Calculated properties

Crystal & Symmetry & Functional & Remark & Result & experiment \\
\hline
orthorhombic ScHfZr₁₄ & No. 38 & DFT (r2SCAN) & - & modulus of the hafnium nuclear quadrupole coupling e²Qq/h 453 MHz; highest ν_NQR(Hf) 97.0 MHz & - \\
Nd(HSeO3)(SeO3)·2H2O & P212121 & hybrid DFT (HSE06) & 4f levels left out & calculated minimum direct band gap 6.26 eV & - \\
monoclinic LaNiCu₁₁ & No. 12 & DFT (r2SCAN) & - & E_f -0.06 eV per atom & - \\
rucklidgeite (PbBi2Te4) & R-3m & hybrid DFT (HSE06) & - & calculated Eg 0.94 eV & band gap 0.23 eV (an indirect gap, at 17 K, by angle-resolved photoemission, on a single crystal) \\